Simulation summary

* LiMg7 intermetallic in P-6m2: MEAM (force field) volume 23 Å³ per atom
* 3C-SiC in F-43m, +1% biaxial strain in the (110) plane: GFN1-xTB (tight binding) volume 11 Å³ per atom; vs observed: unstrained SiC (F-43m): volume = 10.35 Å³/atom (diffraction)
* aluminium in Fm-3m, pressurized to 10 GPa: PBE+D4 volume 14 Å³ per atom; vs observed: Al (Fm-3m) at ambient pressure: volume = 16.41 Å³/atom (diffraction)
* c-boron nitride, under biaxial strain of +1% in the (111) plane: PET-OMat-S (machine-learned potential) volume 6 Å³ per atom; vs observed: unstrained BN (F-43m): volume = 5.91 Å³/atom (diffraction)
* NbAl in I41/amd: PBEsol volume 17 Å³ per atom
* niobium vanadium iron antimonide Nb3VFe4Sb4 in P-43m: PET-OMAD-S (machine-learned potential) volume 17 Å³ per atom
* AgMo in P4/nmm: PET-OMat-S (machine-learned potential) volume 17 Å³ per atom
* CaGeN2 in R-3m: PET-OMat-S (machine-learned potential) volume 18 Å³ per atom